{"compound": "Cs4CuCdSnAs", "space_group": "Pmma, No. 51", "method": "DFT (r2SCAN)", "formation energy from the elements [eV per atom]": -0.34}
{"compound": "LiTaO2", "space_group": "R3m", "system": "start: r²SCAN, carriers: holes", "method": "G0W0 from r2SCAN, with spin-orbit coupling where it matters, at 300 K", "DOS mass of holes mdh from G0W0 quasiparticle bands [m_e]": 0.63}
{"compound": "MoNOF7", "space_group": "R3m, No. 160", "method": "r2SCAN+rVV10", "mean atomic volume [Å³ per atom]": 13.1}
{"compound": "α-Al2S3", "space_group": "P61, No. 169", "method": "a fit to the RPA's screening (on r2SCAN's bands)", "screening wave vector [Å⁻¹]": 1.23}
{"compound": "LaCuO3", "space_group": "Ibca, No. 73", "method": "r2SCAN+U", "formation energy from the elements [eV per atom]": -2.24}
{"compound": "Mg2GeO4", "space_group": "I-42d, No. 122", "method": "DFT (r2SCAN)", "net magnetization [μB/atom]": 0.00}
{"compound": "chalcopyrite TlAgTe2", "system": "(100) surface", "method": "r2SCAN+rVV10", "valence band maximum below the vacuum level [eV]": 4.90}
{"compound": "NiPt2O6", "space_group": "C2/c", "method": "r2SCAN+U", "shear modulus G [GPa]": 57, "Young's modulus [GPa]": 144}
{"compound": "RbReN2", "space_group": "Fd-3m, No. 227", "method": "DFT (r2SCAN)", "ρ [g/cm³]": 6.31, "decomposition energy (negative if stable) [meV atom⁻¹]": 72, "atomization energy per atom [eV per atom]": 4.77, "density of states at the Fermi energy [per eV per atom]": 0.35}
{"compound": "Rb4KBa", "space_group": "P4/mmm", "method": "DFT (r2SCAN)", "square root of the Fermi-surface average of v_F² [10⁵ m/s]": 5.33, "plasma frequency along the a axis [eV]": 2.73, "plasma energy along the b direction [eV]": 2.73, "c-axis plasma frequency [eV]": 2.92}
{"compound": "Ru2TiSi", "space_group": "Fm-3m, No. 225", "experiment": "band gap 0.24 eV (polycrystal)", "method": "hybrid DFT (HSE06)", "calculated band-gap energy [eV]": 0.73}
{"compound": "CaTa2O6", "space_group": "C2/m, No. 12", "experiment": "CaTa2O6 (Pnma): volume 12.41 Å³/atom (diffraction)", "method": "DFT (r2SCAN)", "mean atomic volume [Å³ per atom]": 13.8}
{"compound": "YCrGeO5", "space_group": "Pbam, No. 55", "method": "r2SCAN+U", "compression modulus [GPa]": 186}
{"compound": "HoGa2", "space_group": "P6/mmm, No. 191", "method": "DFT (r2SCAN)", "phonon-limited resistivity at 300 K along the most conductive direction (r2SCAN) [μΩ cm]": 25.06, "ratio of the largest to the smallest principal resistivity calculated with r2SCAN": 2.07, "phonon-limited resistivity at 77 K from the Ziman formula (r2SCAN) [μΩ cm]": 6.50, "r2SCAN phonon-limited TCR at 300 K [% per K]": 0.344, "r2SCAN Drude scattering time τ at 300 K [fs]": 6.5, "unscreened plasma frequency ωp from the r²SCAN functional [eV]": 4.98}
{"compound": "PHF4", "space_group": "Pnma, No. 62", "method": "hybrid DFT (HSE06)", "calculated band-gap energy [eV]": 10.17}
{"compound": "TiMoC2", "space_group": "P63/mmc, No. 194", "system": "(20-23) surface", "method": "DFT (r2SCAN)", "surface energy [J m-2]": 3.01}
{"compound": "TaNiB2", "space_group": "C2/m, No. 12", "system": "(310) surface, no spin", "method": "DFT (PBEsol)", "work function [eV]": 4.90}
{"compound": "Bi8SiF6", "space_group": "P1, No. 1", "method": "DFT (r2SCAN)", "mean atomic volume [Å³ per atom]": 25.5}
{"compound": "SiTeO4", "space_group": "P21/m, No. 11", "method": "r2SCAN+D4", "ρ [g/cm³]": 4.49, "decomposition energy (negative if stable) [meV atom⁻¹]": 58}
{"compound": "ZnHfN2", "space_group": "Pna21, No. 33", "method": "r2SCAN, of the electrons alone, at long wavelengths", "birefringence Δn": 0.069, "RI": 2.475}
{"compound": "InGaTeSe", "space_group": "R3m, No. 160", "system": "(0001) surface", "method": "DFT (r2SCAN)", "surface energy [J m-2]": 0.04}
{"compound": "BaAg4Zn", "space_group": "P-6m2, No. 187", "method": "DFT (r2SCAN)", "ρ [g/cm³]": 7.91, "decomposition energy (negative if stable) [meV atom⁻¹]": 25, "atomization energy per atom [eV per atom]": 2.66, "density of states at the Fermi energy [per eV per atom]": 0.38}
{"compound": "GeW2S6", "space_group": "P-3m1", "method": "r2SCAN+rVV10", "mean atomic volume [Å³ per atom]": 18.6}
{"compound": "PF3", "space_group": "R3m", "method": "HSE06+D3", "formation energy from the elements [eV per atom]": -2.43}
{"compound": "V2Mo2O11", "space_group": "C2/m, No. 12", "method": "r2SCAN+U", "mean atomic volume [Å³ per atom]": 13.9}
{"compound": "K2CdGeSe4", "space_group": "Pca21, No. 29", "system": "(100) surface", "method": "r2SCAN+rVV10", "surface energy [J m-2]": 0.44}
{"compound": "CuAlSi2N4", "space_group": "Pc, No. 7", "method": "r2SCAN+rVV10", "mean atomic volume [Å³ per atom]": 9.8}
{"compound": "YZrNbB6", "space_group": "R3m", "method": "DFT (r2SCAN)", "net magnetization [μB/atom]": 0.00}
{"compound": "Co3Ga3O8", "space_group": "R-3m", "system": "temperature: 300", "method": "Boltzmann equation in the hybrid HSE06", "remark": "without scattering by spins", "orientationally averaged κph at T = 300 K from the BTE with HSE06 force constants [W/(m K)]": 29.13, "HSE06 lattice thermal conductivity along the least conductive direction at 300 K [W/(m K)]": 28.6, "ratio of maximum to minimum directional lattice thermal conductivity at 300 K from the Boltzmann transport equation with HSE06": 1.06}
{"compound": "Lu4SiSe3", "space_group": "I4/mmm, No. 139", "method": "DFT (r2SCAN)", "net magnetization [μB/atom]": 0.00}
{"compound": "AlTi2O4", "space_group": "Fd-3m", "system": "wavelength: 633, thickness: 10", "method": "DFT (PBEsol)", "reflectance contrast between polarisations at 633 nm [points]": 0, "average C_abs/V of a small sphere in water (λ = 400–700 nm) [μm² per μm³]": 43.3, "average C_abs/V of a small sphere in water (λ = 700–1350 nm) [μm² per μm³]": 14.6, "average interband ε2 from 800 to 2500 nm": 16.5}
{"compound": "HfMo", "space_group": "Pm-3m, No. 221", "system": "(100) surface", "method": "DFT (r2SCAN)", "surface energy [J m-2]": 2.09}